compound  symmetry  system  method  remark  result  experimental value
one Pd atom on free-standing graphene with a divacancy whose 4 rim atoms are alternately substituted by N and O  -  -  RPBE on r²SCAN+rVV10 geometries  not checked against measurements; may not be converged; leaving the opening costs more  activation energy for penetration of the sheet from its lowest-energy site 0.11 eV  -
crystalline germanium (Fd-3m) with 3.4×10²⁰ cm⁻³ of antimony impurities occupying 0.781% of the lattice sites  -  ordered doping, neutral -43m-symmetry centers, lattice parameters constrained to those of the undoped r2SCAN crystal  DFT-r2SCAN  not checked against measurements  average Sb nearest-neighbor distance 2.631 angstrom; distance of Sb from the ideal lattice position 0.00 angstrom; average nearest-neighbor distance of the replaced atom in the undoped crystal 2.458 angstrom  -
amorphous InGaZnO_x (In/Ga/Zn molar ratio 3/1/1)  -  O vacancy (charge +1; the missing O was bonded to 2 In and 2 Zn; nearest metals Zn at 1.7 Å, In at 2.1 Å, Zn at 2.3 Å, In at 2.4 Å and In at 3.8 Å)  HSE06 on r²SCAN geometries  not checked against measurements; a learned potential made the glass; it may ionize in a larger cell; this form is never the stable one in HSE06  root-mean-square width of the entire electron spin resonance spectrum arising from indium, gallium and hydrogen hyperfine interactions 280.1 mT; rms EPR linewidth ΔB$_{rms}$ (whole pattern, In, Ga and H hyperfine structure, top-contributing nucleus left out) 16.8 mT; fractional spin participation ratio in a supercell of approximately 170 atoms 0.046  -
polar orthorhombic (Pca21) Hf$_{0.5}$Zr$_{0.5}$O$_2$ with Mg on 3.12% of the cation sites and compensating vacancies on 1.56% of the O sites  -  (001) thin film under -2% epitaxial strain, equal biaxial, one Zr$_{16}$Hf$_{15}$MgO$_{63}$ SQS supercell, single-domain, Cartesian 1 along the longest lattice vector of the polar cell, 3 along +P with fluorite as the zero of polarization  DFT-PBEsol  not checked against measurements  piezoelectric coefficient e$_{31}$ -0.52 C/m2; piezoelectric coefficient e$_{32}$ -1.58 C/m2; piezoelectric coefficient e$_{15}$ 0.00 C/m2; piezoelectric coefficient e$_{24}$ 0.87 C/m2  -
Hf-doped β-Ga$_2$O$_3$ (C2/m, 8.33% of Ga sites substituted, 3.2×10²¹ cm⁻³)  -  ordered neutral dopants, site CN = 6 (O neighbors), undoped-host lattice (r2SCAN), w/o SOC  HSE06 on r²SCAN geometries  not checked against measurements  band velocity renormalization v/v$_{undoped}$ at the Fermi surface (corrected for Brillouin-zone folding) 0.99; Bloch spectral weight of the unfolded band at the Fermi level E$_F$ 92 %; Hf contribution to the band at the Fermi level 4.4 %; contribution of the replaced host atom to the band at the Fermi surface before doping 4.1 %  -
surface reaction Ir(acac)(CO)(ads) → Ir(CO)(ads) + acac(ads) on Ir(211)  -  acac: acetylacetonate  rev-vdW-DF2  this method puts whole depositions too far uphill  reaction energy with each species adsorbed separately -0.47 eV  -
amorphous SiO2 with 4.1 OH per nm²  -  Si(NCO)4 adsorbed, 1.45 nm² cell  transition-state theory on r²SCAN+rVV10  not checked against measurements; one patch of a glass that a learned potential made; the reference surface relaxed to a lower form; the slab has a lower form  Arrhenius desorption activation energy of the intact molecule at 250 °C 1.03 eV; base-10 logarithm of the Arrhenius A factor for non-dissociative desorption in s⁻¹ at 250 °C 19.9; decadic logarithm of the molecular desorption rate constant in s⁻¹ at 150 °C 7.5; decadic logarithm of the molecular desorption rate constant in s⁻¹ at 250 °C 9.9; decadic logarithm of the molecular desorption rate constant in s⁻¹ at 350 °C 11.5; decadic logarithm of the molecular desorption rate constant in s⁻¹ at 450 °C 12.6  -
amorphous InGaO_x (In/Ga = 3/1)  -  O atom (bonded to 3 In; 3.34 Å from the defect) at an O vacancy holding one H (charge +1; as H on metal; the missing O was bonded to 3 In and 1 Ga; nearest metals In at 2.0 Å, In at 2.2 Å, In at 2.3 Å, Ga at 2.9 Å and In at 3.7 Å)  DFT-r2SCAN  not checked against measurements; a learned potential made the glass; without the cell's charged background, about 0.2 eV higher per unit of positive charge; with the core hole its sign may differ  O 1s XPS binding energy shift (initial-state approximation) referenced to the mean of all O sites in the defect-free film -0.16 eV; initial-state contribution to the O 1s binding energy shift, referenced to the same atom with no defect present 0.19 eV  -
reaction Pt(PF$_3$)(g) + e⁻ → Pt⁺(g) + PF$_3$⁻(g) + e⁻  -  -  CCSD(T)//ωB97X-D3(BJ)  not checked against measurements; includes a large, rough spin-orbit shift  E$_{th}$ (thermochemical, 0 K) 12.32 eV  -
gaseous SeH(vinyl)⁻  -  doublet, anion of: hydrido(vinyl)selenium  ωB97X-D3(BJ)  the ion is at best metastable  ZPE 1.209 eV; lowest harmonic wavenumber ν̃_min 66 cm-1; harmonic wavenumber of the highest-frequency mode 3108 cm-1  -
clean AlN(10-10)  -  reaction Al(CH3)3(g) → Al(CH3)2* + CH3* (dissociative adsorption; Al(CH3)2 goes to the N atom and CH3 to the Al atom) at two bonded surface atoms (bare Al and bare N), 1.23 nm² cell  RPBE//r²SCAN+rVV10  r2SCAN+rVV10 missed its lab check on barriers  energy barrier measured from the adsorbed state 0.07 eV; E$_{TS}$ − E(separated reactants) -1.62 eV; reverse reaction barrier 0.15 eV  -
gaseous Li(Me-amd)  -  name: (N,N'-dimethylacetamidinato)lithium  B2GP-PLYP-D3(BJ)//ωB97X-D3(BJ)  not checked against measurements  vertical IE 6.85 eV; adiabatic IP 6.60 eV  -
C$_2$H$_6$* dissociation to C$_2$H$_5$* + H* on the CoSi$_2$(110) surface exposing both Co and Si  -  -  harmonic transition-state theory on r²SCAN+rVV10//rev-vdW-DF2  the same calculation in rev-vdW-DF2 missed its lab check on barriers  log₁₀ of the forward rate constant k$_f$ (s⁻¹) at 200 °C 2.3; log₁₀ of the forward rate constant k$_f$ (s⁻¹) at 300 °C 3.9; log₁₀ of the forward rate constant k$_f$ (s⁻¹) at 400 °C 5.0; log10(k$_{rev}$/s⁻¹) at 300 °C, per site at unit coverages 4.6; log10 of the reaction probability per gas-surface collision at 300 °C -7.7  -
β-Ga$_2$O$_3$(010) slab with a fluorinated surface holding 11.6 F per nm²  -  reaction Ga(Me2amd)3* → Ga vacancy + Ga(Me2amd)3(g) (Me2amd = N,N'-dimethylacetamidinate) at a top Ga atom (originally bonded to 3 F and 2 O), cell area 1.37 nm²  rev-vdW-DF2//r²SCAN+rVV10  not checked against measurements; a state is an ion pair, not a neutral adsorbed molecule; a state may be metastable; the surface is metastable, as it has a lower form  E$_{des}$(etch product) 4.82 eV  -
the gas-phase reaction MoF6 + cyclo[NHSiH2NHSiH2] → Mo(NHSiH2NHSiH2F)F5  -  second reactant: a molecular model of a silazane ring of two Si; surface modeled: silicon nitride  ωB97X-D3(BJ)  a structure keeps a stray imaginary mode  length of the reacting Si–N bond in the second reactant 1.73 angstrom; MBO(Si–N) for the reacting bond in the second reactant 1.05; reaction-site Si charge in the second reactant from Hirshfeld population analysis 0.42 e  -
Si2N2O  Cmc21  O on N's site next to a vacancy of Si, charge -2, spin 1/2, about C1 symmetry, nucleus: Si with 1 O at 1.63 Å and 3 N at 1.66 to 1.73 Å, 1.66 Å from the atom with the most spin  DD-PBE0 on HSE06 geometries  the isotropic part lacks core polarization  Fermi-contact hyperfine coupling a for silicon-29 27.8 MHz; A$_{dip}$(²⁹Si) (A∥ = A$_{iso}$ + 2A_dip) -1.92 MHz  -
unimolecular decomposition of SiHBrI(g) to SiHBr(g) and I(g)  -  -  ωB97M-V//ωB97X-D3(BJ)  not checked against measurements  BDE(0 K) 1.71 eV  -
elementary step CH$_3$C* → CH$_3$* + C* on the Si termination of MnP-type RhSi(011) in the b < a < c cell setting  -  -  optB88-vdW//rev-vdW-DF2  the same calculation in rev-vdW-DF2 missed its lab check  activation barrier relative to the adsorbed reactant 1.84 eV  -
bare TiN(100)  -  bis(tert-butylimido)bis(dimethylamido)molybdenum adsorbed on a full inhibitor layer of acetylacetone (enol) (bound by Hacac → C5H7O2* + ½ H2; 3.4 per nm²), 1.78 nm² cell, gas at 10 Pa  transition-state theory on r²SCAN+rVV10  not checked against measurements; its electronic state is in doubt; with estimated vibrations  log₁₀ of the equilibrium fractional surface coverage of the undissociated molecule at 250 °C, reactions excluded -8.9  -
CaNiGe  P4/nmm  r2SCAN structure  LAK + Boltzmann transport with a constant mean free path  the same calculation in r2SCAN missed its lab check; so anisotropic that a polycrystal's value can lie far from the mean  low-field ordinary Hall constant at 295 K for a field applied along the a direction (positive if hole-like) 1.58 ×10⁻¹⁰ m³/C; initial slope dρ_H/dB of the ordinary Hall resistivity at 295 K for B ∥ c (negative if electron-like) 1.50 ×10⁻¹⁰ m³/C; orientation-averaged normal Hall coefficient at 295 K (low field, negative for n-type conduction) 1.55 ×10⁻¹⁰ m³/C  -
Ru2B3  P63/mmc  -  DFT-r2SCAN  -  length of lattice vector a 2.909 angstrom; c-axis length 12.7621 angstrom  a = 2.905, c = 12.816 Å (neutron powder diffraction)
the reaction Ru(tmm)* → Ru* + tmm* on Ru/Si-terminated CsCl-type RuSi(110)  -  tmm: trimethylenemethane  RPBE//rev-vdW-DF2  -  activation barrier relative to the adsorbed reactant 2.05 eV  -
clean silicon (100) with p(2×2) buckled dimers versus amorphous SiO$_2$ with OH groups at a density of 4.1 nm⁻²  -  initial uptake of SiHCl3 with no inhibitor, 10 Pa precursor partial pressure  transition-state theory on optB88-vdW//r²SCAN+rVV10 (no better than guessing on published processes)  r2SCAN+rVV10 missed its lab check on sticking probabilities; first steps on ideal surfaces, not a film's selectivity; one patch of a glass that a learned potential made; the slab has a lower form; this approach missed its lab check on selectivity  log10 of the ratio of the uptake rate on bare Si to that on SiO$_2$ at 400 °C 4.2; log10 of the ratio of the uptake rate on bare Si to that on SiO$_2$ at 500 °C 3.9; log10 of the ratio of the uptake rate on bare Si to that on SiO$_2$ at 600 °C 3.3  -
the gas-phase reaction GeMe2(OH)2 → GeMe2(OH) + OH  -  -  a collision-limit estimate on PBE0-D3(BJ)  not checked against measurements  upper-bound log10 k(p→∞) at 200 °C, with k in s⁻¹ -29.4; upper-bound log10 k(p→∞) at 300 °C, with k in s⁻¹ -21.1; upper-bound log10 k(p→∞) at 400 °C, with k in s⁻¹ -15.2  -
gaseous HfOCl2⁻  -  doublet, anion of: dichlorooxohafnium  ωB97X-D3(BJ)  -  ZPE 0.115 eV  -
monoclinic O$_2$Zr  -  H at an interstitial site adjacent to H at an interstitial site, ground-state configuration in each charge state  DD-r²SCAN  the pair may not be bound; not checked against measurements  ΔV$_{rel}$ (q = +2, E$_F$ = E$_V$) -1.2 Å³; relaxation volume at charge +2, Fermi level at the bottom of the conduction band -0.6 Å³; biaxial strain coefficient of the formation energy ((001) plane, tensile strain positive) in charge state +2, Fermi energy at the valence-band maximum -69 meV/%; formation energy strain slope, uniaxial tension ∥ [100], q = +2, E$_F$ − E$_{VBM}$ = 0 68 meV/%  -
a Si vacancy near the interface of SiO2 on the polar faces of 4H-SiC  -  3.2 Å into the 4H-SiC from interface 1, the Si face, (0001), of 4H-SiC against SiO2, at a site bonded to 4 C  DFT-HSE06  one site in one model; this method missed its lab check  Fermi contact term of the C$\bar{1}$3 hyperfine interaction on the highest-spin-density atom, charge state -3 119.1 MHz  -
adsorbate-free Co(0001) surface  -  ordered monolayer of the amine C18H39N (R-NH2 → RNH2*, R = octadecyl), 4.76 molecules/nm², 1 per cell  optB88-vdW on rev-vdW-DF2 geometries  not checked against measurements; uncertain by about 0.2 μB  change in spin moment of the ferromagnetic slab upon adsorption -0.3 μB per molecule  -
amorphous Al$_2$O$_3$ surface at a coverage of 7.2 OH per nm²  -  surface O atom (bonded to H and 2 Al; donating an H bond to Cl; 2.4 Å below the adsorbate-free surface's top heavy atom) beside reacted SiMeCl3 (split into CH3Cl2Si (on O) and Cl (with no bond to the surface)), surface concentration Γ = 0.90 nm⁻²  r²SCAN+rVV10  one small patch, and a learned potential made the glass; the surface is metastable, as it has a lower form; other products may be lower  bond distance R(O–H) 1.00 angstrom; smallest bond length d(O–Al) 1.77 angstrom; d$_{max}$(O–Al) 1.80 angstrom; H···acceptor distance of the hydrogen bond donated to Cl 2.03 angstrom  -
a-HfO$_2$ with a surface OH coverage of 6.7 per nm²  -  reaction O-H* + HfCp2Me2 → O-Hf(C5H5)2Me* + CH4 (HfCp2Me2 = bis(cyclopentadienyl)dimethylhafnium) at a full inhibitor layer of butanethiol (bound by BuSH + OH* → C4H9S* + H2O; 3.3 per nm²), less one molecule per cell,, supercell area of 1.19 nm²  ωB97M-V//r²SCAN+rVV10  not checked against measurements; one patch of a glass that a learned potential made; the top may be a constrained point on the way into the layer  energy of the transition state with respect to the separated reactants -0.54 eV; transition-state energy difference between the inhibited and uninhibited surfaces (inhibited − uninhibited, each at its best site) -0.21 eV  -
reaction Al(CH3CH(CH2)CH3)2* → Al(CH3CH(CH2)CH3)* + CH3CH(CH2)CH3* on Al-terminated Al3Ti(110)  -  -  r²SCAN+rVV10//rev-vdW-DF2  the same calculation in rev-vdW-DF2 missed its lab check; no saddle was found on the path; the top lies below the separated reactants or products  top of the proposed energy profile, referenced to the adsorbed reactant -0.02 eV  -
cubic In$_2$O$_3$  -  interstitial O adjacent to a Zr-on-In substitution, charge +1, on the In site with 6 O at 2.13 to 2.23 Å, atom: O with 1 O at 1.48 Å, 1 Zr at 2.09 Å and 1 In at 2.13 Å, part of the defect  DFT-r2SCAN  -  ground-state partial charge on oxygen from Bader analysis -0.68 e; shift in the QTAIM atomic charge of O from its value in the defect-free crystal 0.61 e  -